{"formula": "BaYAgO3", "sg": "P21/m", "case": "(011) surface, ending in Ba over O and AgO, from the bulk band edges", "xc": "DFT (r2SCAN)", "VBM depth below vacuum [eV]": 3.5}
{"formula": "HfGe2O6", "sg": "No. 15", "case": "(11-1) surface plane, O termination above Ge, from the bulk band edges", "xc": "hybrid DFT (HSE06)", "VBM depth below vacuum [eV]": 9.5}
{"formula": "Ba3Ge2B6O16", "sg": "No. 2", "case": "(001) surface plane, O termination above Ge, O, O and O, from the bulk band edges", "xc": "hybrid DFT (HSE06)", "VBM depth below vacuum [eV]": 11.1}
{"formula": "half-Heusler LiAlSi", "case": "(311) surface plane, half a plane of Li termination above Al, from the bulk band edges", "xc": "hybrid DFT (HSE06)", "VBM depth below vacuum [eV]": 3.4}
{"formula": "BiSeBr", "sg": "No. 62", "case": "(100) surface plane, Se termination above Bi, from the bulk band edges", "xc": "hybrid DFT (HSE06)", "VBM depth below vacuum [eV]": 6.0}
{"formula": "monoclinic CsSnCl3", "sg": "No. 14", "case": "(010) surface plane, SnCl termination above Cl, Cl and 2 Cs, from the bulk band edges", "xc": "hybrid DFT (HSE06)", "VBM depth below vacuum [eV]": 6.5, "experimental value": "CsSnCl3 (Pm-3m): ionisation energy = 6.44 eV (film, UPS aligned with DFT DOS)"}
{"formula": "Sb4SiTe7", "sg": "No. 164", "case": "(0001) surface plane, Te termination above Sb, Te and Si, from the bulk band edges", "xc": "r²SCAN+rVV10", "VBM depth below vacuum [eV]": 4.5}
{"formula": "CaAlF5", "sg": "No. 14", "case": "(001) surface plane, F termination above F and Al, from the bulk band edges", "xc": "DFT (r2SCAN)", "VBM depth below vacuum [eV]": 9.1}
{"formula": "Ba2GdNbO6", "sg": "No. 87", "case": "(001) surface plane, O termination above 2 Ba, from the bulk band edges", "xc": "hybrid DFT (HSE06)", "VBM depth below vacuum [eV]": 4.8}
{"formula": "rock-salt CaSe", "sg": "Fm-3m", "case": "(110) surface, ending in half a plane of CaSe over CaSe, from the bulk band edges", "xc": "hybrid DFT (HSE06)", "VBM depth below vacuum [eV]": 5.2}
{"formula": "Ba2MgB2S6", "sg": "No. 12", "case": "(20-1) surface plane, S termination above B, from the bulk band edges", "xc": "hybrid DFT (HSE06)", "VBM depth below vacuum [eV]": 6.8}
{"formula": "KAsF6", "sg": "R-3m", "case": "(10-11) surface, ending in half a plane of K over 2 F, from the bulk band edges", "xc": "DFT (r2SCAN)", "VBM depth below vacuum [eV]": 8.1}